compound, space group, case, method, calculated band gap [eV], experiment
ZnMgBa₆Se₈, "R32, rhombohedral", -, HISS+SOC, 2.77, -
InScY₂N₄, "Cmmm, orthorhombic", -, HSE06 hybrid DFT, 1.91, -
Heusler-type trimanganese silicide, -, "-3.6% [001] uniaxial strain, lateral dimensions fixed", HSE06 hybrid DFT, 0.00, "unstrained Mn3Si (Fm-3m): band gap 0 eV (a metal, no gap)"
wurtzite beryllium oxide, -, -, HSE06 hybrid DFT, 9.52, band gap 10.6 eV